When MoBaF8 (#89) is calculated with DFT-HSE06, the theoretical least direct gap is 4.18 eV and the theoretical band gap with spin-orbit coupling is 3.94 eV.
We ran DFT-HSE06 on cesium monoantimonide (#62) and found that its theoretical band gap is 0.00 eV. When CsSb (P212121) is measured, the band gap is 0.8 eV.
We ran anisotropic Eliashberg theory in r²SCAN on In2ScS4 (#65) and found that its superconducting temperature by anisotropic Eliashberg theory in r2SCAN, with any correction for spin-orbit coupling is 0.1 K.
We ran vdW-DF-cx on Re2SeS3 (#44) and found that its magnetic moment is 0.00 μB per atom.
When KBa3Sn5SbO16 (P21/m) is calculated with DFT-r2SCAN, the density is 5.63 g/cm³, the energy above competing phases is 50 meV/atom and the cohesive energy is 4.89 eV/atom.
When dihafnium selenide (#164) is calculated with rev-vdW-DF2, the formation energy is -0.77 eV per atom.
We ran HSE06+D3 on SiSF8 (#160) and found that its theoretical band gap is 7.19 eV.
When orthorhombic calcium bromide is calculated with DFT-HSE06, the theoretical band gap is 5.93 eV.
We ran r²SCAN+U on Pt2FeSbO8 (#65) and found that its shear modulus is 85 GPa and its Young's modulus is 226 GPa.
We ran HSE06+D3 on 1T-vanadium dichloride (#164) and found that its theoretical least direct gap is 4.31 eV, its density is 3.27 g/cm³ and its energy above competing phases is -288 meV/atom. Measurements on it find a density of 3.09 g/cm³ (hexagonal).
When IrRhSe3 (#161) is calculated with DFT-HSE06, the theoretical band gap is 0.58 eV.
We ran r²SCAN+rVV10 on TlRh2Zr2Li2Sb (#122) and found that its magnetic moment is 0.00 μB per atom.
When Pm3S4 (I-42d) is calculated with r²SCAN+rVV10, the volume is 22.0 Å³ per atom.
When W2Si3O12 (#1) is calculated with an optimally tuned hybrid (PBE-based), the tuned share of exact exchange at short range is 17.6 % and the spread of the Wannier function that it's tuned on is 1.16 Å².
When lithium disilicate (#14) is calculated with DFT-r2SCAN, the formation energy is -2.80 eV per atom. As measured, Li2Si2O5 (phase not stated) has a formation enthalpy of -2560.9 kJ/mol, or -2.9491 eV/atom (single crystal, 298.15 K, solution calorimetry).
We ran r²SCAN, with independent particles on lanthanum dicarbide (#71) and found that its film's extinction coefficient k at 193 nm is 1.52 and its film's refractive index n at 193 nm is 2.01.
When AuNaKSb (#59) is calculated with r²SCAN+rVV10, the density is 5.47 g/cm³, the energy above competing phases is 22 meV/atom and the cohesive energy is 2.69 eV/atom.
When Cu4K2Si3Te9 (#204) is calculated with r²SCAN+rVV10, the magnetic moment is 0.00 μB per atom.
When orthorhombic CaTiO3 (Pnma) is calculated with r²SCAN, on the structure from r²SCAN, the electronic permittivity in r2SCAN is 5.64. Experimentally, CaTiO3 (Pnma) has an electronic permittivity of 6 (from n squared).
We ran DFT-r2SCAN on Sn2CaBaTe2O12 (#147) and found that its lattice thermal conductivity in its best direction at 300 K by the Boltzmann equation in r2SCAN is 7.81 W/(m K).
We ran DFT-r2SCAN on Ti2HfB2C2 (#166) and found that its shear modulus is 215 GPa and its Young's modulus is 501 GPa.
We ran strained cells' stresses (r²SCAN) on HgAs2 (#33) (temperature: 600, bands: hse06, carriers: electrons, doping: 19) and found that its longitudinal modulus, as AMSET was given it is 73 GPa.
When Pb3Sn (P63/mmc) is calculated with r²SCAN+rVV10, the magnetic moment is 0.00 μB per atom.
When BaMnO3 (Pnma) is calculated with DFT-HSE06, the volume is 13.8 Å³ per atom. Experiment gives BaMnO3 (P63/mmc) a volume of 13.03 Å³/atom (diffraction).